Simulation summary

With MS0, we obtain for ScBr3 in P63/m (remark: doubtful) a reciprocal of the direction-averaged inverse hole effective mass of 7.835 m_0.
Calculations on chalcopyrite LiInTe2 in I-42d with DFT-PBEsol (remark: without LO-TO splitting) yield a highest Γ-point phonon frequency of 328 cm^-1.
With DFT-HSE06, we obtain for Ca2ZnNSb in #11 (-1% equibiaxial strain in (100)) a calculated band gap of 0.8 eV.
In experiments on BaNbO3 (Pm-3m), the volume is 13.18 Å³/atom (diffraction). Calculations on cubic BaNbO3 with MS-B86bl yield an atomic volume of 14 Å^3/atom.
Calculations on CsCaBiBr6 in #149 with TASK yield a calculated band gap of 4.8 eV.
Calculations on Sc3Au2Zn2In2 in #8 with DFT-HSE06 yield a heat of formation of -0.6 eV per atom.
With RS-DDH, we obtain for PbZn5S5Se in #156 (lattice parameters set to HgZn5S5Se values) a calculated band gap of 1.9 eV.
With PET-OMat-S (machine-learned potential), we obtain for Ce3Co2Zn2 in #12 (9 GPa) an atomic volume of 18 Å^3/atom.
Calculations on Ti2PtAl3 in #194 (+1% equibiaxial strain in (0001)) with MS-B86bl (remark: doubtful) yield a magnetic moment of 0.4 μB per atom.
Calculations on Pb2Ge5SeTe6 in #160 with DFT-PBEsol yield an atomic volume of 27 Å^3/atom.
With DFT-r2SCAN, we obtain for Sr3ZnO4 in #38 (remark: doubtful: two programs disagree under PBEsol) an atomic volume of 19 Å^3/atom.
Calculations on LiGe2 in #166 with r2SCAN-L yield an atomic volume of 19 Å^3/atom.
With HISS, we obtain for UCo4Al in #216 an atomic volume of 12 Å^3/atom.
Calculations on Mn2Pd4SiGe in Amm2 (spins alternating (100) planes) with DFT-PBEsol yield an atomic volume of 14 Å^3/atom.
Calculations on Ta3B4 in #71 with DFT-r2SCAN yield a heat of formation of -0.8 eV per atom.
Calculations on W4PdGaS8 in F-43m with PET-OMat-S (machine-learned potential) yield a heat of formation of -0.5 eV per atom.